formula; space group; functional; E_f [eV per atom]; expt.
orthorhombic NaClO4; Cmcm; hybrid DFT (HSE06); -0.56; formation enthalpy = -383.3 kJ/mol (298.15 K, evaluated thermochemical table)
NiCrF6; R-3; r2SCAN+U; -2.53; -
CuV2O6 (copper(II) metavanadate); P-1; DFT (r2SCAN); -2.12; -
BaCoS2; Pmmn; DFT (r2SCAN); -1.41; -
CoFeO3; C2/m; r2SCAN+U; -1.39; -
KIr4B4; P4_2/n; DFT (PBE); -0.24; -
Cs2PdH2; I4/mmm; DFT (r2SCAN); -0.31; -
MoB2O6; I41; DFT (PBE); -2.12; -
MgPt3O6; Cmmm; DFT (r2SCAN); -1.13; -
Ba2FeTaO6 (barium iron tantalate); Fm-3m; DFT (r2SCAN); -2.92; -
Al2SiO4F2; P2_1/m; DFT (PBE); -3.06; Al2SiO4F2 (fluor-topaz): formation enthalpy = -737.2 kcal/mol
PbHgF4; I4_1/amd; DFT (r2SCAN); -2.09; -